Simulation summary

Mg₂PbSnS₄ (space group #25) by r2SCAN+rVV10 → formation energy per atom -1.11 eV atom⁻¹
ZnY₂Sc (space group #123) by r²SCAN → cell volume per atom 26.1 A^3/atom
Ta₄NiCo (space group #97), +1.5% strain applied along the [001] axis by BEEF-vdW → calculated VBM–CBM gap 0.00 eV
ordered HgSn₀.₅Si₀.₅P₂ (space group #82) by r²SCAN (remark: without LO-TO splitting) → highest optical phonon frequency at Γ 450 1/cm
B₂Al₂NAsP₂ (space group #5) by PET-OMat-S (machine-learned potential) → cell volume per atom 13.9 A^3/atom
β-CoGa, +3% isotropic strain within the (111) plane by GW (G0W0 from PBEsol) → calculated VBM–CBM gap 0.00 eV
antiperovskite Ba3SnO (space group Pm-3m) by PBEsol (remark: without LO-TO splitting) → highest optical phonon frequency at Γ 164 1/cm
LaSb₂O₄Br (space group #123) by vdW-DF-cx → hole conductivity effective mass (directional harmonic mean) 0.700 m₀, arithmetic mean of the Voigt and Reuss shear moduli 42.42 GPa, modulus of elasticity (Hill average) 107.6 GPa, elastic constant C11 168.0 GPa, elastic constant C12 81.46 GPa
TaRuP (space group F-43m) by r²SCAN → theoretical density 10.55 g/cm3, average distance from each atom to its closest neighbor 2.520 Å, a 5.820 Å, avg. NN distance at the P site (4 neighbors) 2.520 Å
BaSiF6 (space group R-3m), +1% uniaxial strain along [0001] by HISS (remark: without LO-TO splitting) → highest optical phonon frequency at Γ 735 1/cm
ordered Ti₂Mo₀.₅W₀.₅C₂ (space group #6), +1.5% isotropic strain within the (001) plane by optB86b-vdW → N(E) within ~0.2 eV of EF 0.425 states/eV per atom
LaGe₅ (space group #71) by HSE06 → calculated VBM–CBM gap 0.00 eV; vs experimental value: band gap 0 eV (a metal, no gap)
Ru₂Pt (space group #71) by r2SCAN+D3(BJ)-ATM → cell volume per atom 14.0 A^3/atom
Mg2ZnAs2 (space group P3m1), -1.5% biaxial strain in the (0001) plane by AM05 → calculated lowest direct bandgap 0.753 eV
Sc2AlN3 (space group Pmmm) by LDA → ΘD (elastic) 973.6 K
ScBi₃Se₂Te₄ (space group #6) by HSE06+D3(BJ) → electron effective mass m* 0.26 m₀
Y4GePTe2 (space group P2/m) by PBEsol → formation energy per atom -1.45 eV atom⁻¹
NaCrTiS₄ (space group #8) by r²SCAN → max. atomic spin moment ms 2.817 μ_B
Rb₂IBrF₂ (space group #63) by r²SCAN → hole conductivity effective mass (directional harmonic mean) 1.653 m₀, maximum phonon frequency at Γ (simulation cell) 268.3 1/cm, energy of mixing ΔE_mix (reference states: RbBrF and RbIF, both in space group I4/mmm) -15.83 meV atom⁻¹
ordered Cd₀.₅Zn₀.₅Se (space group #186), at the lattice parameters of HgZnSe₂ by r²SCAN → average distance from each atom to its closest neighbor 2.515 Å, avg. NN distance at the Cd site (4 neighbors) 2.630 Å
Al2AsSb (space group R3m), +0.5% uniaxial strain along [11-20] by vdW-DF-cx → calculated VBM–CBM gap 0.52 eV
Sr₂CuO₂Cl (space group #166) by PBEsol → electron effective mass m* 0.63 m₀
Sc₃Zn₄Si₂ (space group #189) by vdW-DF-cx → cell volume per atom 16.3 A^3/atom
Ge2Sn (space group P4/nmm) by SCAN+rVV10 → formation energy per atom 0.28 eV atom⁻¹